DFT results

Crystal  Symmetry  System  Theory  Remark  Atomic volume [Å3/atom]  observed
hexagonal MnMg6As2  P-62m, #189  P-62m order with 42% unlike pairs  DFT (PBEsol)  not the ground state  20.0  -
MgMnSe2  P-4m2  +1% biaxial strain in the (001) plane  PET-OMat-S (machine-learned potential)  -  26.4  -
15R-ZnS  -  -  DFT (PBEsol)  -  19.2  volume = 19.85 Å³/atom (15-layer polytype, diffraction)
orthorhombic Ca3GeO  Imma, #74  +2% uniaxial strain along [100]  PET-OMat-S+D3(BJ) (machine-learned potential)  -  20.8  unstrained Ca3GeO (Pm-3m): volume = 21.14 Å³/atom (diffraction)
tetragonal In4P3Bi  I-42m, #121  -  DFT (r2SCAN)  -  28.4  -
monoclinic C14H4Se12  P21, #4  -  rVV10  -  17.9  -
hexagonal AlHgNb4C2  P-6m2, #187  -  PET-OMat-S (machine-learned potential)  -  15.5  -
monoclinic C2H8CaN2O4Te2  P21/c, #14  at 8 GPa  rVV10  -  10.7  -
Mg8SeTe7  Pmm2  -  DFT (PBEsol)  -  32.4  -
Lu2CCl2  R-3m  +2% uniaxial strain along [1-100]  r²SCAN+D3(BJ)  -  20.3  -
rhombohedral Be2Hg3S5  R3m, #160  -3% uniaxial strain along [0001]  DFT (PBEsol)  -  20.5  -
Gd3RuO7  Cmcm  -0.75% biaxial strain in the (010) plane  DFT (PBEsol)  -  12.7  unstrained Gd3RuO7 (Cmcm): volume = 13.11 Å³/atom (diffraction)
hexagonal NbSe  P-6m2, #187  -  OFR2  -  17.6  -
orthorhombic Au3PdMn2  Cmmm, #65  -  PET-OMat-S (machine-learned potential)  doubtful: it relaxed to a cell whose proportions differ from the given one's by over 8%  16.5  -
Ba2BiTaO6  R-3  at 6 GPa  rSCAN  -  15.1  -
hexagonal AlRuNb4C2  P-6m2, #187  -  DFT (PBEsol)  -  13.9  -